Task: estimate the PBEsol result for a free-standing 2D crystal of CuO (copper oxide) (at the lattice parameters of SnO).
Answer: DOS within ~0.2 eV of E<sub>F</sub> 1.248 states/eV per atom

Q: What does PBEsol give for TaNbAsP [Cm]?
A: The volume is 16.3 Å³ per atom.

Task: estimate the r²SCAN result for Sr<sub>2</sub>RhO<sub>4</sub> (strontium rhodium oxide) [I4/mmm].
Answer: net magnetic moment μ 0.15 Bohr magnetons per atom

Q: What does PBEsol give for β-SbO2 [C2/c]?
A: The volume is 12.8 Å³ per atom.
When it is measured, the volume is 12.66 Å³/atom (diffraction).

Q: What does LDA give for TaVS<sub>5</sub> (tantalum vanadium sulfide) [Pm]?
A: The mean first-shell distance at the S site is 2.358 Å.

Task: estimate the PBE result for KO4I [I41/a].
Answer: theoretical energy band gap 2.22 eV

Task: estimate the PBEsol result for ZrMoSi<sub>2</sub> (zirconium molybdenum silicide) [Pmm2].
Answer: DOS within ~0.2 eV of E<sub>F</sub> 0.458 states/eV per atom and Fermi-surface average of v<sub>F</sub> 5.400 10⁵ m/s

Task: estimate the PET-OMAD-S (machine-learned potential) result for B2 LaMg [Pm-3m] (ε<sub>biax</sub> = -0.5% in the (110) plane).
Answer: strain energy per atom 0.374 meV per atom and half-trace of the in-plane stress tensor (compression negative) -0.376 GPa